BN (space group F-43m), at 1.5 GPa; PBEsol; average electronic part of the relative permittivity: 4.628; long-wavelength index of refraction (isotropic average): 2.151; ne − no: 0.000; vs observed: BN (cubic, F-43m) at ambient pressure: electronic permittivity 4.5 (300 K); BN (hexagonal layered (hBN), P63/mmc) at ambient pressure: size of the birefringence 0.9 (single crystal, at 250 nm, optically negative, imaging spectroscopic ellipsometry); BN (zincblende, F-43m) at ambient pressure: refractive index 2.117 (visible range)
orthorhombic In3GaAsP3 (space group Pmm2, #25); PET-OMat-S (machine-learned potential); E_form: -0.25 eV atom⁻¹